Computed values

Task: estimate the LDA result for InVO4 (Cmcm) (+1.5% (100) biaxial strain).
Answer: theoretical Eg^dir 3.060 eV

Q: What does r2SCAN+D3(BJ) give for chalcopyrite LiInTe2 (+2.4% (110) biaxial strain)?
A: The theoretical Eg^dir is 1.798 eV.
As measured, unstrained LiInTe2 (tetragonal, I-42d) has a band gap of 1.5 eV (direct).

Task: estimate the HSE06 result for Mg2Zn5S7 (R3m).
Answer: theoretical Eg^dir 3.507 eV

Task: estimate the HSE06 result for HgIn2Se4 (P-42m).
Answer: theoretical Eg^dir 1.466 eV
Experimentally, HgIn2Se4 (I-4) has a band gap of 1.58 eV (experimental column of Table 2).

Q: What does PBEsol give for Li2HgBr4 (I-42m) (under 0.5 GPa pressure)?
A: The theoretical Eg^dir is 2.343 eV.

Task: estimate the HSEsol result for MgIn2HfO6 (R3) (-1.5% [11-20] uniaxial strain).
Answer: theoretical Eg^dir 4.163 eV

Q: What does r2SCAN give for InAl3PAs3 (Pmm2) (-3% [010] uniaxial strain)?
A: The theoretical Eg^dir is 1.486 eV.

Task: estimate the LAK result for NaTaN2 (I-42d).
Answer: theoretical Eg^dir 3.262 eV

Task: estimate the PBEsol result for Cd2Zn2Se3Te (Pm) (+4.5% shear strain between [001] and [010]).
Answer: theoretical Eg^dir 0.622 eV

Q: What does HSE06 give for In2Ga2S5Se (C2) (-4.5% [100] uniaxial strain, lateral dimensions fixed)?
A: The theoretical Eg^dir is 1.434 eV, the strain energy per atom is 20.14 meV atom⁻¹ and the longitudinal stress in uniaxial tension (+) or compression (−) is -7.317 GPa.

Q: What does PBEsol+D3(BJ) give for ordered CaS0.5Se0.5 (P4/mmm) (lattice fixed to that of Sr2SSe)?
A: The theoretical Eg^dir is 2.512 eV.

Task: estimate the rVV10 result for ZrPt2S3Se3 (Cm).
Answer: theoretical Eg^dir 0.708 eV

Task: estimate the PBEsol result for ordered Mg0.5Zn0.5Se (P3m1) (under 1.5 GPa pressure).
Answer: theoretical Eg^dir 1.661 eV

Task: estimate the r2SCAN+D3(BJ) result for Ag2NaAsSe4 (I-4) (on the lattice of Ag2CuAsSe4).
Answer: theoretical Eg^dir 0.759 eV

Task: estimate the LDA result for NaMgBN2 (I-4m2) (-2.25% [001] uniaxial strain, lateral dimensions fixed).
Answer: theoretical Eg^dir 2.777 eV

Q: What does WC give for rocksalt AlN (+0.8% [111] uniaxial strain)?
A: The theoretical Eg^dir is 5.640 eV.
Experimentally, AlN (F-43m) has a smallest direct gap of 5.93 eV (film, spectroscopic ellipsometry).

Q: What does HSE06 give for KNaZn2Sb2 (P-3m1)?
A: The theoretical Eg^dir is 1.454 eV and the direction-averaged hole mass mh (harmonic mean) is 0.157 mₑ.

Task: estimate the rev-vdW-DF2 result for MgAl2Se4 (R-3m).
Answer: theoretical Eg^dir 1.050 eV

Task: estimate the HSE06 result for TiSnPtSe6 (P312) (at 3 GPa).
Answer: theoretical Eg^dir 0.565 eV

Task: estimate the HSE06 result for Mg2CdHgSe4 (Pm).
Answer: theoretical Eg^dir 1.740 eV

Q: What does LMBJ give for Mg3Cd3Se2Te4 (P3m1) (-0.5% (0001) biaxial strain)?
A: The theoretical Eg^dir is 1.944 eV.

Q: What does HSE06 give for BaPbLu4O8 (Amm2) (-3% (001) biaxial strain)?
A: The theoretical Eg^dir is 4.231 eV.

Q: What does DD-RSH-CAM give for AuSiAs (R3m) (-3% uniaxial strain along [11-20])?
A: The theoretical Eg^dir is 1.808 eV.

Q: What does r2SCAN give for Zn4Sn3GeN8 (P1) (at 15 GPa)?
A: The theoretical Eg^dir is 1.106 eV.